Calculations on Mn₂PdAl₃ (P4/mmm) (alternating spin-up and spin-down (100) planes) with r²SCAN yield a calculated energy band gap of 0.00 eV.

Calculations on CoPt (Amm2) with EAM (force field) yield a Voigt–Reuss–Hill shear modulus of 51.68 GPa, a VRH Young's modulus of 144.0 GPa, an isotropic Poisson ratio (VRH) of 0.393, a longitudinal wave velocity of the polycrystalline aggregate of 4.210 km/s, a transverse elastic wave velocity in the polycrystal of 1.765 km/s and a θD^el of 254.6 K. In the lab, CoPt (phase not stated) shows a Young's modulus of 196.13 GPa (tempered after quenching, partly ordered).

With GGA-PBEsol, we obtain for TaCo₄Au (F4̄3m) (FM) a near-Fermi-level density of states (DOS, window half-width ≈ 0.2 eV) of 1.480 states/eV per atom, a spin polarization P close to the Fermi level of -59.68 % and a maximum spin magnetic moment on a single atom of 0.770 μB.

Calculations on SrCa₂Cu₉ (R3̄m) with MACE-MPA-0 (machine-learned potential) yield an incompressibility of 66 GPa.

With r2SCAN+rVV10, we obtain for Be2Si2P3As (Pm) (P1 order with 50% unlike pairs) (remark: doubtful: it includes the strain energy of another functional's geometry) an E_f of -0.33 eV/atom.

Calculations on Hf6P2As (P-62m) with PET-OMat-S (machine-learned potential) yield a second-order elastic constant C44 of 82.30 GPa, an isotropic Poisson ratio (VRH) of 0.304, a longitudinal wave velocity of the polycrystalline aggregate of 4.380 km/s, a transverse elastic wave velocity in the polycrystal of 2.326 km/s and a θD^el of 292.8 K.

Calculations on Pd₃Sn (Fm3̄m) with MACE-MPA-0 (machine-learned potential) yield a mean atomic volume of 16.6 A^3/atom. Experimentally, Pd3Sn (Pm-3m) has a volume of 15.61 Å³/atom (diffraction).

With PET-OMat-S (machine-learned potential), we obtain for Co₂TaAl (P4/mmm) a mean atomic volume of 12.9 A^3/atom.